Relaxed structures from a DFT study of Rh on Zn's site in ZnTe (F-43m)

They can include metastable forms and reference structures, such as a clean host or a free molecule. Learned potentials proposed many of the starting structures, and made any amorphous part.

A periodic cell (RhTe64Zn63, atomic moments summing to 2.3 μB), relaxed in r2SCAN+rVV10:
128
Lattice="-12.1628 0 12.1628 0 12.1628 12.1628 -12.1628 12.1628 0" pbc="T T T"
Zn -6.079 6.08 0.001
Zn -9.12 9.121 0.001
Zn -3.043 0.004 3.042
Zn -6.081 3.043 3.041
Zn -9.122 6.083 3.041
Zn -3.042 6.081 3.041
Zn -12.163 9.122 3.043
Zn -6.084 9.123 3.041
Te -4.562 4.56 4.562
Te -7.601 7.6 4.562
Te -10.643 10.642 4.561
Te -13.683 13.682 4.562
Zn -6.082 0.004 6.081
Zn -9.122 3.043 6.082
Zn -3.042 3.042 6.08
Zn -12.162 6.08 6.084
Zn -6.082 6.084 6.081
Zn -0.002 6.08 6.078
Zn -15.203 9.122 6.085
Zn -9.123 9.123 6.079
Zn -3.042 9.123 6.082
Zn -12.163 12.164 6.081
Zn -6.083 12.164 6.08
Zn -9.123 15.203 6.082
Te -7.601 4.56 7.601
Te -10.643 7.6 7.603
Te -4.561 7.6 7.602
Te -13.683 10.641 7.603
Te -7.603 10.641 7.602
Te -16.724 13.68 7.602
Te -10.643 13.681 7.603
Te -13.683 16.721 7.602
Zn -9.121 0.004 9.12
Zn -12.166 3.037 9.128
Zn -6.083 3.042 9.121
Zn -15.204 6.083 9.122
Zn -9.122 6.081 9.121
Zn -3.042 6.082 9.121
Zn -18.241 9.122 9.123
Zn -12.165 9.123 9.123
Zn -6.081 9.123 9.121
Zn -0.001 9.121 9.118
Zn -15.204 12.162 9.122
Zn -9.123 12.164 9.122
Zn -12.163 15.204 9.122
Zn -6.083 15.203 9.122
Zn -9.123 18.242 9.122
Te -10.643 4.56 10.643
Te -13.683 7.601 10.643
Te -7.603 7.6 10.643
Te -16.723 10.641 10.643
Te -10.643 10.641 10.643
Te -4.562 10.641 10.642
Te -19.764 13.682 10.643
Te -13.683 13.681 10.643
Te -7.603 13.682 10.643
Te -16.724 16.721 10.643
Te -10.643 16.721 10.643
Te -13.684 19.762 10.642
Zn -15.198 3.037 12.161
Zn -9.129 3.037 12.163
Zn -12.163 6.083 12.162
Zn -6.085 6.079 12.16
Zn -15.203 9.123 12.161
Zn -9.123 9.123 12.164
Zn -3.045 9.121 12.161
Zn -18.245 12.163 12.163
Zn -12.163 12.164 12.163
Zn -6.082 12.164 12.163
Zn -15.204 15.204 12.163
Zn -9.123 15.204 12.162
Zn -12.163 18.248 12.163
Rh -12.163 24.297 12.163
Te -13.683 4.56 13.683
Te -16.723 7.6 13.682
Te -10.642 7.601 13.684
Te -19.765 10.642 13.684
Te -13.682 10.641 13.683
Te -7.603 10.641 13.684
Te -22.819 13.67 13.669
Te -16.723 13.682 13.683
Te -10.643 13.681 13.683
Te -4.562 13.682 13.684
Te -19.766 16.72 13.685
Te -13.683 16.721 13.683
Te -7.602 16.721 13.683
Te -16.727 19.76 13.685
Te -10.642 19.762 13.684
Te -13.688 22.8 13.687
Zn -12.162 3.037 15.197
Zn -9.123 6.083 15.203
Zn -12.162 9.123 15.203
Zn -6.086 9.122 15.202
Zn -21.291 12.17 15.198
Zn -15.204 12.164 15.203
Zn -9.123 12.162 15.203
Zn -18.244 15.203 15.203
Zn -12.164 15.204 15.203
Zn -15.204 18.242 15.203
Te -13.682 7.6 16.723
Te -16.723 10.641 16.723
Te -10.642 10.641 16.723
Te -19.765 13.683 16.723
Te -13.683 13.682 16.723
Te -7.602 13.68 16.724
Te -22.804 16.72 16.722
Te -16.725 16.722 16.725
Te -10.643 16.721 16.724
Te -19.765 19.762 16.724
Te -13.686 19.76 16.727
Te -16.725 22.801 16.726
Zn -9.124 9.122 18.24
Zn -12.164 12.164 18.245
Zn -15.204 15.203 18.243
Zn -18.245 18.245 18.244
Te -13.684 10.641 19.764
Te -16.724 13.683 19.764
Te -10.643 13.682 19.764
Te -19.764 16.722 19.764
Te -13.684 16.721 19.766
Te -22.803 19.76 19.762
Te -16.724 19.762 19.765
Te -19.763 22.801 19.763
Zn -15.2 12.169 21.288
Te -13.67 13.667 22.819
Te -16.722 16.721 22.804
Te -19.762 19.76 22.803
Te -22.802 22.8 22.801

A periodic cell (RhTe64Zn63, charge +2, atomic moments summing to 0.8 μB), relaxed in r2SCAN+rVV10:
128
Lattice="-12.1628 0 12.1628 0 12.1628 12.1628 -12.1628 12.1628 0" pbc="T T T"
Zn -3.051 3.038 0.018
Zn -6.082 6.088 0.012
Zn -9.111 9.143 0.034
Zn -0.022 3.038 3.05
Zn -6.097 3.067 3.048
Zn -9.121 6.093 3.042
Zn -3.043 6.075 3.042
Zn -3.07 0.07 3.071
Zn -12.132 9.143 3.055
Zn -6.064 9.104 3.056
Zn -9.071 12.132 3.094
Te -4.561 4.56 4.561
Te -7.6 7.596 4.562
Te -10.631 10.642 4.585
Te -13.675 13.684 4.583
Zn -6.082 0.035 6.081
Zn -9.115 3.068 6.064
Zn -3.05 3.069 6.098
Zn -12.152 6.088 6.081
Zn -6.083 6.083 6.08
Zn -0.013 6.089 6.082
Zn -15.196 9.133 6.094
Zn -9.107 9.104 6.099
Zn -3.057 9.104 6.063
Zn -6.081 12.149 6.082
Zn -12.155 12.162 6.111
Zn -9.123 15.206 6.095
Te -7.602 4.56 7.602
Te -10.643 7.595 7.61
Te -4.562 7.596 7.601
Te -13.682 10.64 7.609
Te -7.605 10.64 7.606
Te -16.719 13.685 7.607
Te -10.639 13.69 7.608
Te -13.679 16.73 7.61
Zn -9.092 0.071 9.091
Zn -12.145 3.039 9.109
Zn -6.066 3.068 9.114
Zn -15.2 6.091 9.126
Zn -9.122 6.075 9.12
Zn -3.044 6.093 9.119
Zn -18.232 9.133 9.13
Zn -12.159 9.125 9.13
Zn -6.099 9.104 9.106
Zn -3.092 12.134 9.07
Zn -15.197 12.168 9.13
Zn -9.125 12.164 9.126
Zn -12.163 15.208 9.129
Zn -6.093 15.206 9.123
Zn -9.126 18.25 9.13
Te -13.684 7.599 10.642
Te -7.61 7.595 10.644
Te -16.717 10.64 10.645
Te -10.642 10.643 10.644
Te -4.583 10.644 10.633
Te -13.682 13.687 10.643
Te -7.606 13.69 10.64
Te -16.716 16.73 10.646
Te -10.64 16.731 10.643
Te -13.676 19.777 10.648
Te -10.655 4.542 10.654
Te -19.743 13.683 10.651
Zn -9.115 3.036 12.141
Zn -6.081 6.089 12.149
Zn -3.05 9.145 12.128
Rh -12.163 0.007 12.163
Zn -12.163 6.1 12.163
Zn -15.197 9.125 12.166
Zn -9.129 9.126 12.16
Zn -18.216 12.162 12.172
Zn -12.163 12.169 12.163
Zn -6.11 12.163 12.155
Zn -15.197 15.208 12.163
Zn -9.127 15.208 12.164
Zn -12.163 18.242 12.163
Te -13.671 4.542 13.67
Te -16.716 7.595 13.683
Te -10.641 7.6 13.685
Te -19.741 10.643 13.695
Te -13.682 10.643 13.683
Te -7.607 10.64 13.683
Te -22.809 13.584 13.681
Te -16.718 13.69 13.687
Te -10.642 13.687 13.684
Te -4.58 13.684 13.677
Te -19.773 16.711 13.69
Te -13.684 16.731 13.685
Te -7.608 16.73 13.68
Te -16.711 19.783 13.684
Te -10.649 19.779 13.678
Te -13.652 22.874 13.661
Zn -9.126 6.093 15.2
Zn -12.166 9.126 15.196
Zn -6.093 9.133 15.196
Zn -15.2 12.165 15.2
Zn -9.129 12.168 15.196
Zn -18.231 15.205 15.203
Zn -12.162 15.209 15.198
Zn -15.196 18.25 15.198
Te -13.681 7.595 16.716
Te -16.72 10.64 16.721
Te -10.643 10.64 16.719
Te -19.752 13.697 16.737
Te -13.685 13.69 16.719
Te -7.606 13.685 16.719
Te -22.799 16.712 16.716
Te -16.723 16.735 16.723
Te -10.645 16.731 16.717
Te -19.766 19.767 16.723
Te -13.684 19.782 16.714
Te -16.719 22.805 16.72
Zn -9.129 9.133 18.232
Zn -12.171 12.163 18.216
Zn -15.203 15.206 18.232
Zn -18.243 18.256 18.245
Te -13.693 10.643 19.742
Te -10.649 13.685 19.745
Te -16.736 13.697 19.752
Te -19.765 16.735 19.766
Te -13.69 16.714 19.771
Te -22.803 19.782 19.776
Te -16.721 19.768 19.767
Te -19.768 22.805 19.77
Zn -12.195 9.145 21.272
Te -13.678 13.591 22.808
Te -16.716 16.713 22.799
Te -19.775 19.783 22.806
Te -22.829 22.874 22.835

A periodic cell (RhTe27Zn26, atomic moments summing to 2.3 μB), relaxed in r2SCAN+rVV10:
54
Lattice="9.1221 0 -9.1221 0 9.1221 -9.1221 9.1221 9.1221 0" pbc="T T T"
Te 10.618 10.622 -16.748
Te 13.676 13.671 -16.721
Te 16.711 16.705 -16.711
Zn 9.126 6.086 -15.194
Zn 12.158 9.14 -15.207
Zn 15.202 12.167 -15.2
Te 10.643 7.601 -13.681
Te 7.602 10.638 -13.678
Te 13.682 10.643 -13.683
Te 10.645 13.672 -13.689
Te 16.72 13.672 -13.677
Te 13.682 16.719 -13.683
Zn 9.124 3.045 -12.154
Zn 6.085 6.087 -12.158
Zn 12.165 6.091 -12.162
Zn 9.123 9.127 -12.159
Zn 15.208 9.14 -12.157
Zn 12.165 12.166 -12.164
Te 10.655 16.706 -10.653
Te 10.644 4.562 -10.644
Te 7.601 7.595 -10.642
Te 13.681 7.601 -10.642
Te 4.566 10.639 -10.642
Te 10.643 10.637 -10.644
Te 16.742 10.629 -10.622
Te 7.606 13.681 -10.636
Te 13.687 13.672 -10.645
Zn 6.088 3.046 -9.117
Zn 12.156 3.043 -9.121
Zn 3.048 6.087 -9.115
Zn 9.123 6.088 -9.12
Zn 15.197 6.086 -9.122
Zn 6.084 9.128 -9.12
Zn 12.161 9.127 -9.12
Zn 9.123 12.165 -9.12
Rh 9.117 18.189 -9.126
Te 7.6 4.562 -7.599
Te 4.562 7.601 -7.599
Te 10.641 7.594 -7.601
Te 7.598 10.637 -7.6
Te 13.678 10.638 -7.603
Te 10.636 13.681 -7.607
Zn 6.081 0.016 -6.078
Zn 9.124 3.043 -6.087
Zn 3.04 3.053 -6.082
Zn 6.081 6.09 -6.077
Zn 12.161 6.085 -6.082
Zn 9.122 9.128 -6.081
Te 4.559 4.554 -4.56
Te 7.6 7.601 -4.561
Te 10.641 10.638 -4.565
Zn 3.044 0.016 -3.04
Zn 6.085 3.053 -3.037
Zn 9.121 6.085 -3.046

A periodic cell (RhTe27Zn26, charge +2, net moment 1 μB), relaxed in HSE06 with forces of up to 0.11 eV/Å left:
54
Lattice="9.1221 0 -9.1221 0 9.1221 -9.1221 9.1221 9.1221 0" pbc="T T T"
Te 16.747 16.805 -16.755
Te 10.624 10.514 -16.738
Te 13.688 13.685 -16.715
Te 10.651 7.601 -13.653
Te 13.683 10.676 -13.682
Te 10.653 13.686 -13.676
Te 16.717 13.685 -13.687
Te 13.684 16.71 -13.682
Te 7.617 10.639 -13.648
Zn 6.1 6.097 -12.142
Zn 9.131 9.118 -12.129
Zn 12.146 12.163 -12.144
Te 13.653 7.597 -10.652
Te 10.63 4.529 -10.627
Te 7.611 7.593 -10.631
Te 16.739 10.501 -10.629
Te 4.593 10.639 -10.624
Te 10.635 10.645 -10.635
Te 7.617 13.702 -10.627
Te 13.68 13.684 -10.646
Te 10.61 16.805 -10.619
Zn 6.069 3.038 -9.084
Zn 3.059 6.108 -9.07
Zn 9.122 6.082 -9.12
Zn 6.112 9.118 -9.111
Zn 12.132 9.115 -9.132
Zn 9.121 12.163 -9.123
Rh 9.12 18.227 -9.123
Te 7.617 4.528 -7.612
Te 4.59 7.601 -7.591
Te 10.632 7.592 -7.611
Te 7.608 10.646 -7.609
Te 13.65 10.634 -7.618
Te 10.625 13.7 -7.618
Zn 9.099 3.042 -6.058
Zn 3.031 3.075 -6.093
Zn 6.082 6.047 -6.082
Zn 0.048 6.107 -6.059
Zn 12.147 6.096 -6.097
Zn 9.112 9.116 -6.113
Zn 6.099 12.162 -6.098
Zn 6.043 0.11 -6.037
Zn 3.093 9.083 -6.026
Te 4.559 4.538 -4.562
Te 7.592 7.597 -4.591
Te 10.627 10.635 -4.595
Zn 3.084 0.11 -3.079
Zn 0.036 3.041 -3.058
Zn 9.082 6.103 -3.063
Zn 6.025 9.075 -3.098
Zn 6.093 3.077 -3.026
Zn 3.039 6.047 -3.039
Zn 3.058 3.04 -0.024
Zn 6.062 6.104 -0.043

A periodic cell (RhTe27Zn26, charge +1, net moment 2 μB), relaxed in HSE06 with forces of up to 0.12 eV/Å left:
54
Lattice="9.1221 0 -9.1221 0 9.1221 -9.1221 9.1221 9.1221 0" pbc="T T T"
Te 10.599 10.607 -16.761
Te 16.776 16.697 -16.769
Te 13.678 13.681 -16.718
Zn 12.155 9.142 -15.207
Te 10.652 7.605 -13.685
Te 7.619 10.635 -13.682
Te 13.68 10.647 -13.685
Te 10.65 13.681 -13.687
Te 16.715 13.683 -13.68
Te 13.682 16.739 -13.683
Zn 9.142 3.07 -12.16
Zn 6.09 6.103 -12.151
Zn 9.132 9.121 -12.154
Zn 15.207 9.141 -12.161
Zn 12.161 12.16 -12.161
Te 10.645 4.574 -10.642
Te 7.606 7.607 -10.637
Te 13.691 7.607 -10.648
Te 4.559 10.634 -10.624
Te 10.644 10.638 -10.642
Te 16.758 10.615 -10.613
Te 7.599 13.659 -10.646
Te 13.684 13.683 -10.647
Te 10.59 16.698 -10.595
Zn 6.086 3.067 -9.101
Zn 12.156 3.061 -9.136
Zn 3.055 6.071 -9.078
Zn 9.123 6.095 -9.12
Zn 6.088 9.121 -9.111
Zn 12.158 9.121 -9.129
Zn 9.123 12.154 -9.12
Rh 9.114 18.209 -9.129
Te 7.602 4.573 -7.599
Te 4.556 7.607 -7.592
Te 10.638 7.606 -7.606
Te 7.6 10.638 -7.6
Te 13.687 10.632 -7.619
Te 10.647 13.657 -7.596
Zn 6.105 0.047 -6.097
Zn 3.054 3.034 -6.07
Zn 9.108 3.063 -6.084
Zn 0.042 6.066 -6.059
Zn 6.074 6.095 -6.071
Zn 12.155 6.101 -6.089
Zn 9.115 9.121 -6.086
Zn 6.082 12.16 -6.083
Te 4.561 4.553 -4.56
Te 7.595 7.606 -4.556
Te 10.625 10.634 -4.559
Zn 9.086 6.064 -3.06
Zn 3.021 0.047 -3.019
Zn 6.073 3.037 -3.047
Zn 3.053 6.095 -3.045
Zn 6.067 6.068 -0.036

A periodic cell (RhTe27Zn26, net moment 3 μB), relaxed in HSE06 with forces of up to 0.13 eV/Å left:
54
Lattice="9.1221 0 -9.1221 0 9.1221 -9.1221 9.1221 9.1221 0" pbc="T T T"
Te 10.615 10.615 -16.752
Te 13.672 13.669 -16.728
Te 16.717 16.716 -16.719
Zn 9.122 6.087 -15.193
Zn 12.153 9.144 -15.213
Zn 15.202 12.168 -15.2
Te 10.644 7.604 -13.688
Te 7.603 10.644 -13.684
Te 13.681 10.639 -13.685
Te 10.638 13.67 -13.693
Te 16.728 13.672 -13.674
Te 13.683 16.722 -13.683
Zn 6.086 6.085 -12.157
Zn 12.165 6.095 -12.161
Zn 9.124 9.129 -12.163
Zn 15.211 9.144 -12.154
Zn 12.165 12.168 -12.164
Zn 9.124 3.038 -12.145
Te 10.645 4.561 -10.644
Te 7.603 7.602 -10.64
Te 13.69 7.605 -10.643
Te 4.56 10.644 -10.641
Te 10.642 10.642 -10.641
Te 16.745 10.62 -10.619
Te 7.604 13.692 -10.64
Te 13.691 13.671 -10.636
Te 10.647 16.717 -10.646
Zn 6.098 3.038 -9.117
Zn 12.146 3.034 -9.121
Zn 3.05 6.087 -9.119
Zn 9.123 6.085 -9.12
Zn 15.195 6.084 -9.119
Zn 6.081 9.129 -9.12
Zn 12.165 9.129 -9.121
Zn 9.123 12.173 -9.12
Rh 9.117 18.192 -9.126
Te 7.601 4.561 -7.598
Te 4.556 7.605 -7.598
Te 10.641 7.602 -7.602
Te 7.602 10.642 -7.602
Te 13.685 10.643 -7.602
Te 10.641 13.691 -7.602
Zn 6.082 0.016 -6.078
Zn 9.125 3.034 -6.097
Zn 3.039 3.052 -6.081
Zn 6.083 6.096 -6.078
Zn 12.16 6.083 -6.083
Zn 9.122 9.129 -6.077
Te 4.561 4.563 -4.56
Te 7.601 7.605 -4.553
Te 10.641 10.643 -4.557
Zn 3.044 0.015 -3.039
Zn 6.086 3.053 -3.036
Zn 9.126 6.085 -3.048

A periodic cell (RhTe27Zn26, charge -1, net moment 2 μB), relaxed in HSE06:
54
Lattice="9.1221 0 -9.1221 0 9.1221 -9.1221 9.1221 9.1221 0" pbc="T T T"
Zn 12.163 12.131 -18.185
Zn 15.25 15.262 -18.201
Te 16.799 16.812 -16.802
Te 13.697 13.703 -16.733
Te 10.745 10.603 -16.617
Zn 9.179 12.132 -15.2
Zn 15.203 12.187 -15.201
Zn 12.173 15.206 -15.192
Zn 18.201 15.262 -15.249
Zn 15.242 18.212 -15.239
Te 10.641 7.569 -13.673
Te 7.6 10.633 -13.689
Te 13.684 10.658 -13.682
Te 10.634 13.702 -13.668
Te 16.735 13.701 -13.694
Te 13.684 16.743 -13.682
Zn 9.126 9.122 -12.168
Zn 18.186 12.123 -12.157
Zn 12.166 12.186 -12.161
Zn 15.196 15.205 -12.169
Zn 12.137 6.043 -12.138
Zn 6.093 12.162 -12.149
Zn 9.165 15.262 -12.118
Zn 12.126 18.211 -12.125
Te 16.633 10.581 -10.735
Te 10.628 4.493 -10.631
Te 7.605 7.586 -10.638
Te 13.67 7.569 -10.644
Te 4.553 10.633 -10.643
Te 10.64 10.644 -10.642
Te 7.602 13.705 -10.644
Te 13.672 13.701 -10.629
Te 10.564 16.811 -10.567
Zn 15.21 12.122 -9.18
Zn 12.115 15.262 -9.163
Rh 9.131 0.244 -9.114
Zn 9.123 6.051 -9.12
Zn 6.074 9.122 -9.118
Zn 12.17 9.121 -9.125
Zn 9.121 12.19 -9.121
Te 7.612 4.493 -7.616
Te 4.571 7.569 -7.602
Te 10.638 7.586 -7.606
Te 7.601 10.643 -7.602
Te 13.689 10.632 -7.601
Te 10.64 13.704 -7.601
Zn 6.105 6.043 -6.106
Zn 9.119 9.121 -6.074
Zn 12.152 12.162 -6.092
Zn 3.094 9.089 -6.027
Te 4.56 4.542 -4.561
Te 7.599 7.57 -4.573
Te 10.642 10.632 -4.555
Zn 6.03 9.09 -3.09

A periodic cell (RhTe27Zn26, charge -2, net moment 1 μB), relaxed in HSE06 with forces of up to 0.10 eV/Å left:
54
Lattice="9.1221 0 -9.1221 0 9.1221 -9.1221 9.1221 9.1221 0" pbc="T T T"
Zn 12.134 12.147 -18.165
Zn 15.262 15.247 -18.169
Te 16.836 16.766 -16.81
Te 10.649 10.622 -16.71
Te 13.692 13.698 -16.721
Zn 15.287 18.174 -15.266
Zn 12.146 9.179 -15.217
Zn 9.197 12.149 -15.228
Zn 15.191 12.185 -15.18
Zn 12.184 15.212 -15.182
Zn 18.192 15.24 -15.237
Te 10.647 7.591 -13.694
Te 7.607 10.643 -13.705
Te 13.688 10.633 -13.678
Te 10.647 13.697 -13.675
Te 16.729 13.698 -13.678
Te 13.688 16.759 -13.677
Zn 6.074 6.093 -12.168
Zn 9.133 9.133 -12.18
Zn 12.186 12.184 -12.174
Zn 12.16 6.104 -12.135
Zn 15.234 9.185 -12.133
Zn 18.182 12.15 -12.125
Zn 6.092 12.153 -12.148
Zn 9.194 15.243 -12.109
Zn 12.096 18.173 -12.081
Te 10.648 4.541 -10.636
Te 7.608 7.606 -10.634
Te 13.716 7.596 -10.63
Te 4.534 10.641 -10.636
Te 10.655 10.644 -10.637
Te 16.731 10.623 -10.641
Te 7.603 13.691 -10.64
Te 13.687 13.698 -10.633
Te 10.549 16.764 -10.536
Zn 15.244 12.147 -9.187
Zn 12.124 15.243 -9.175
Rh 9.131 0.135 -9.114
Zn 9.132 6.071 -9.112
Zn 6.061 9.133 -9.109
Zn 12.201 9.133 -9.116
Zn 9.131 12.193 -9.111
Te 7.605 4.541 -7.597
Te 4.546 7.591 -7.597
Te 10.65 7.61 -7.594
Te 7.605 10.643 -7.589
Te 13.723 10.642 -7.592
Te 10.661 13.686 -7.583
Zn 3.052 3.028 -6.072
Zn 6.105 6.104 -6.086
Zn 9.127 9.133 -6.043
Te 4.57 4.564 -4.551
Te 7.612 7.595 -4.53
Te 10.653 10.642 -4.523

A periodic cell (RhTe27Zn26, charge +3), relaxed in HSE06:
54
Lattice="9.1221 0 -9.1221 0 9.1221 -9.1221 9.1221 9.1221 0" pbc="T T T"
Te 10.499 10.533 -16.872
Te 13.67 13.647 -16.717
Te 16.705 16.764 -16.701
Te 10.634 7.612 -13.669
Te 7.603 10.625 -13.652
Te 13.682 10.647 -13.684
Te 10.649 13.647 -13.696
Te 16.713 13.65 -13.675
Te 13.681 16.657 -13.685
Zn 6.111 6.077 -12.133
Zn 9.123 9.122 -12.128
Zn 12.146 12.138 -12.149
Te 13.691 13.651 -10.653
Te 10.666 16.765 -10.659
Te 10.64 4.59 -10.642
Te 7.602 7.594 -10.642
Te 13.671 7.613 -10.633
Te 4.591 10.624 -10.641
Te 10.638 10.633 -10.638
Te 7.616 13.672 -10.629
Te 16.852 10.558 -10.511
Zn 3.088 6.054 -9.052
Zn 9.123 6.119 -9.121
Zn 6.117 9.122 -9.121
Zn 12.129 9.121 -9.122
Zn 9.121 12.138 -9.123
Rh 9.108 18.078 -9.135
Zn 6.058 3.072 -9.02
Te 7.604 4.589 -7.603
Te 4.575 7.613 -7.61
Te 10.641 7.594 -7.603
Te 7.606 10.633 -7.606
Te 13.652 10.624 -7.606
Te 10.626 13.67 -7.618
Zn 3.044 3.074 -6.08
Zn 9.025 3.063 -6.061
Zn 6.062 6.097 -6.057
Zn 12.133 6.073 -6.111
Zn 3.052 9.079 -6.07
Zn 9.121 9.121 -6.114
Zn 6.095 12.138 -6.098
Zn 6.007 0.093 -6.004
Zn 0.068 6.053 -6.033
Te 4.56 4.555 -4.562
Te 7.611 7.612 -4.573
Te 10.64 10.625 -4.593
Zn 3.117 0.093 -3.115
Zn 0.1 3.071 -3.065
Zn 3.066 6.097 -3.06
Zn 9.062 6.053 -3.085
Zn 6.072 9.083 -3.05
Zn 6.079 3.076 -3.041
Zn 3.061 3.065 -0.101
Zn 6.038 6.054 -0.064

A periodic cell (RhTe27Zn26, charge -3), relaxed in HSE06:
54
Lattice="9.1221 0 -9.1221 0 9.1221 -9.1221 9.1221 9.1221 0" pbc="T T T"
Rh 9.139 9.137 -18.228
Zn 12.117 12.115 -18.142
Zn 15.265 15.273 -18.124
Te 10.582 10.575 -16.782
Te 16.795 16.814 -16.77
Te 13.683 13.682 -16.725
Zn 12.118 9.225 -15.247
Zn 9.222 12.113 -15.246
Zn 15.181 12.187 -15.173
Zn 12.175 15.182 -15.191
Zn 18.147 15.266 -15.243
Zn 15.246 18.168 -15.23
Te 10.644 7.601 -13.704
Te 13.689 10.629 -13.676
Te 7.596 10.651 -13.695
Te 10.641 13.682 -13.683
Te 16.731 13.68 -13.669
Te 13.688 16.702 -13.678
Zn 9.13 9.134 -12.187
Zn 12.192 12.187 -12.185
Zn 15.204 15.186 -12.162
Zn 12.154 6.12 -12.13
Zn 15.267 9.238 -12.098
Zn 18.154 12.113 -12.105
Zn 6.111 12.183 -12.13
Zn 9.24 15.272 -12.102
Zn 12.136 18.168 -12.121
Te 10.652 4.53 -10.641
Te 7.608 7.599 -10.634
Te 13.723 7.607 -10.627
Te 16.809 10.57 -10.558
Te 4.547 10.651 -10.646
Te 10.65 10.651 -10.638
Te 7.613 13.734 -10.629
Te 13.695 13.68 -10.634
Te 10.593 16.814 -10.574
Zn 15.262 12.114 -9.213
Zn 12.122 15.267 -9.219
Zn 9.128 6.047 -9.115
Zn 6.056 9.135 -9.113
Zn 12.201 9.135 -9.115
Zn 9.131 12.214 -9.113
Te 7.602 4.53 -7.591
Te 4.54 7.601 -7.599
Te 10.645 7.599 -7.598
Te 7.606 10.651 -7.593
Te 13.71 10.651 -7.585
Te 10.649 13.729 -7.595
Zn 3.035 3.059 -6.088
Zn 6.113 6.12 -6.088
Zn 9.129 9.134 -6.041
Te 4.571 4.579 -4.55
Te 7.615 7.606 -4.519
Te 10.66 10.651 -4.534

A periodic cell (RhTe27Zn26, charge +1), relaxed in HSE06:
54
Lattice="9.1221 0 -9.1221 0 9.1221 -9.1221 9.1221 9.1221 0" pbc="T T T"
Te 16.852 16.902 -16.851
Te 13.71 13.724 -16.727
Te 10.772 10.463 -16.585
Zn 9.157 6.157 -15.231
Zn 9.163 12.13 -15.175
Te 7.625 10.638 -13.651
Te 13.682 10.709 -13.684
Te 10.643 13.725 -13.653
Te 16.728 13.723 -13.708
Te 13.684 16.752 -13.681
Te 10.663 7.565 -13.625
Zn 6.082 6.102 -12.159
Zn 9.134 9.111 -12.132
Zn 6.093 12.18 -12.148
Zn 12.143 12.19 -12.137
Te 16.586 10.445 -10.787
Te 13.624 7.56 -10.663
Te 10.607 4.454 -10.608
Te 7.614 7.579 -10.629
Te 4.59 10.636 -10.617
Te 10.637 10.649 -10.635
Te 7.609 13.703 -10.637
Te 13.66 13.72 -10.633
Te 10.515 16.902 -10.513
Zn 15.237 6.157 -9.152
Zn 15.189 12.118 -9.155
Rh 9.117 0.312 -9.126
Zn 9.122 6.047 -9.121
Zn 3.01 6.155 -9.082
Zn 6.11 9.11 -9.109
Zn 12.135 9.108 -9.133
Zn 3.061 12.125 -9.081
Zn 9.121 12.177 -9.122
Te 7.636 4.454 -7.635
Te 4.618 7.565 -7.58
Te 10.63 7.576 -7.614
Te 7.607 10.649 -7.607
Te 13.654 10.632 -7.625
Te 10.634 13.698 -7.607
Zn 6.089 0.088 -6.082
Zn 6.113 5.976 -6.115
Zn 12.165 6.102 -6.08
Zn 9.11 9.108 -6.109
Zn 6.104 12.19 -6.102
Zn 12.153 12.176 -6.091
Zn 3.177 9.014 -5.944
Te 4.56 4.525 -4.561
Te 7.58 7.56 -4.62
Te 10.619 10.632 -4.591
Zn 5.935 9.001 -3.187
Zn 9.087 12.124 -3.062
Zn 3.037 0.087 -3.033
Zn 3.006 5.976 -3.008
Zn 9.096 6.157 -3.009

A periodic cell (RhTe27Zn26, net moment 1 μB), relaxed in HSE06:
54
Lattice="9.1221 0 -9.1221 0 9.1221 -9.1221 9.1221 9.1221 0" pbc="T T T"
Zn 12.164 12.157 -18.192
Te 16.86 16.778 -16.846
Te 13.701 13.723 -16.725
Te 10.718 10.594 -16.626
Zn 9.169 12.167 -15.187
Zn 15.207 12.187 -15.207
Te 10.658 7.576 -13.664
Te 7.625 10.633 -13.686
Te 13.682 10.674 -13.683
Te 10.647 13.722 -13.663
Te 16.722 13.72 -13.701
Te 13.684 16.781 -13.682
Zn 6.072 6.111 -12.168
Zn 9.134 9.113 -12.157
Zn 6.078 12.138 -12.162
Zn 12.161 12.187 -12.156
Zn 18.198 12.158 -12.169
Te 13.668 7.576 -10.658
Te 16.653 10.569 -10.729
Te 7.593 13.664 -10.651
Te 10.628 4.504 -10.629
Te 7.609 7.591 -10.634
Te 4.55 10.631 -10.618
Te 10.647 10.641 -10.646
Te 13.667 13.719 -10.636
Te 10.5 16.772 -10.526
Zn 15.21 12.149 -9.17
Rh 9.127 0.178 -9.117
Zn 3.003 6.12 -9.105
Zn 9.123 6.058 -9.12
Zn 6.084 9.113 -9.11
Zn 12.162 9.112 -9.132
Zn 9.122 12.166 -9.121
Te 7.614 4.505 -7.615
Te 4.573 7.578 -7.588
Te 10.634 7.59 -7.609
Te 7.596 10.641 -7.597
Te 13.694 10.629 -7.626
Te 10.65 13.662 -7.593
Zn 6.146 0.023 -6.137
Zn 6.094 6.032 -6.101
Zn 0.021 6.113 -6.105
Zn 12.175 6.113 -6.07
Zn 9.111 9.112 -6.083
Zn 12.17 12.138 -6.079
Zn 3.096 9.097 -6.021
Te 4.561 4.527 -4.561
Te 7.583 7.574 -4.583
Te 10.62 10.632 -4.556
Zn 6.024 9.093 -3.103
Zn 2.978 0.022 -2.98
Zn 3.026 6.031 -3.022
Zn 9.103 6.11 -3.02
Zn 6.117 6.119 -0.015
